TiIrO4 (I4_1md)
functional: MACE-MPA-0 (machine-learned potential)
c44: 76.84 GPa
highest Gamma-point phonon wavenumber of the calculated cell: 734.8 cm⁻¹
Poisson's ratio from the Hill-averaged bulk and shear moduli: 0.363
polycrystalline longitudinal elastic wave velocity vl: 6.287 km/s
transverse elastic wave velocity in the polycrystal: 2.912 km/s
Debye temperature from elastic wave velocities: 439.2 K

Ru2CoNi (R-3m)
functional: MACE-MPA-0 (machine-learned potential)
c44: 120.1 GPa
Poisson's ratio from the Hill-averaged bulk and shear moduli: 0.276
polycrystalline longitudinal elastic wave velocity vl: 6.269 km/s
transverse elastic wave velocity in the polycrystal: 3.488 km/s
Debye temperature from elastic wave velocities: 497.2 K

HfZrCoSi2 (I-4m2)
functional: PET-OMat-S (machine-learned potential)
c44: 38.91 GPa
Poisson's ratio from the Hill-averaged bulk and shear moduli: 0.347
polycrystalline longitudinal elastic wave velocity vl: 5.254 km/s
transverse elastic wave velocity in the polycrystal: 2.542 km/s
Debye temperature from elastic wave velocities: 333.8 K

Ba4Al3InSn4H4 (P3m1)
functional: MACE-MPA-0 (machine-learned potential)
c44: 31.86 GPa
highest Gamma-point phonon wavenumber of the calculated cell: 1273 cm⁻¹
ΔE_mix vs. P3m1 BaInSnH and P3m1 BaAlSnH: -1.532 meV/atom
Poisson's ratio from the Hill-averaged bulk and shear moduli: 0.225
polycrystalline longitudinal elastic wave velocity vl: 3.801 km/s
transverse elastic wave velocity in the polycrystal: 2.263 km/s

KMnVF6 (P312)
functional: SevenNet-0 (machine-learned potential)
c44: 10.73 GPa
Poisson's ratio from the Hill-averaged bulk and shear moduli: 0.327
polycrystalline longitudinal elastic wave velocity vl: 3.994 km/s
transverse elastic wave velocity in the polycrystal: 2.027 km/s
Debye temperature from elastic wave velocities: 262.8 K

Hf4GaSnN2 (P-6m2)
functional: PET-OMAD-S (machine-learned potential)
c44: 94.30 GPa
Poisson's ratio from the Hill-averaged bulk and shear moduli: 0.281
polycrystalline longitudinal elastic wave velocity vl: 4.537 km/s
transverse elastic wave velocity in the polycrystal: 2.503 km/s
Debye temperature from elastic wave velocities: 331.4 K

SrMgO2 (P3_121)
functional: hybrid DFT (HSE06)
c44: 40.83 GPa
Poisson's ratio from the Hill-averaged bulk and shear moduli: 0.303
polycrystalline longitudinal elastic wave velocity vl: 6.218 km/s
transverse elastic wave velocity in the polycrystal: 3.305 km/s
Debye temperature from elastic wave velocities: 443.1 K

FrICl2 (R-3m)
functional: PET-MAD-S 1.6+D3(BJ) (machine-learned potential)
c44: 8.70 GPa
Poisson's ratio from the Hill-averaged bulk and shear moduli: 0.296
polycrystalline longitudinal elastic wave velocity vl: 2.697 km/s
transverse elastic wave velocity in the polycrystal: 1.451 km/s
Debye temperature from elastic wave velocities: 148.3 K

EuCo2Si2 (I4/mmm)
functional: SevenNet-l3i5 (machine-learned potential)
c44: 67.85 GPa
Poisson's ratio from the Hill-averaged bulk and shear moduli: 0.288
polycrystalline longitudinal elastic wave velocity vl: 5.299 km/s
transverse elastic wave velocity in the polycrystal: 2.893 km/s
Debye temperature from elastic wave velocities: 385.7 K
expt.: Debye temperature 332 K (single crystal, calorimetric, low-temperature specific heat)

Sc5RhAu4 (P4/mmm)
functional: PET-OMat-S (machine-learned potential)
c44: 49.23 GPa
Poisson's ratio from the Hill-averaged bulk and shear moduli: 0.358
polycrystalline longitudinal elastic wave velocity vl: 3.999 km/s
transverse elastic wave velocity in the polycrystal: 1.882 km/s
Debye temperature from elastic wave velocities: 235.9 K

LaFI2 (P6_3/mmc)
functional: SevenNet-0+D3(BJ) (machine-learned potential)
c44: 5.02 GPa
Poisson's ratio from the Hill-averaged bulk and shear moduli: 0.303

Sc3CoGa3Sn2 (P-62m)
functional: MACE-MPA-0 (machine-learned potential)
c44: 55.32 GPa
Poisson's ratio from the Hill-averaged bulk and shear moduli: 0.306
polycrystalline longitudinal elastic wave velocity vl: 4.462 km/s
transverse elastic wave velocity in the polycrystal: 2.357 km/s
Debye temperature from elastic wave velocities: 292.3 K

RhCo8 (I4/mmm)
functional: SevenNet-0 (machine-learned potential)
c44: 87.06 GPa
Poisson's ratio from the Hill-averaged bulk and shear moduli: 0.361
polycrystalline longitudinal elastic wave velocity vl: 5.363 km/s
transverse elastic wave velocity in the polycrystal: 2.498 km/s
Debye temperature from elastic wave velocities: 374.2 K

BaMg2Au4Zn (R-3m)
functional: PET-OMAD-S (machine-learned potential)
c44: 18.71 GPa
Poisson's ratio from the Hill-averaged bulk and shear moduli: 0.363

MgNi2In (P6_3/mmc)
functional: PET-OMat-S (machine-learned potential)
c44: 30.52 GPa
Poisson's ratio from the Hill-averaged bulk and shear moduli: 0.320
polycrystalline longitudinal elastic wave velocity vl: 4.757 km/s
transverse elastic wave velocity in the polycrystal: 2.448 km/s
Debye temperature from elastic wave velocities: 327.9 K

SrPd4Si2 (P4_2/mnm)
functional: PET-OMAD-S (machine-learned potential)
c44: 66.08 GPa
Poisson's ratio from the Hill-averaged bulk and shear moduli: 0.337
polycrystalline longitudinal elastic wave velocity vl: 4.970 km/s
transverse elastic wave velocity in the polycrystal: 2.465 km/s
Debye temperature from elastic wave velocities: 323.2 K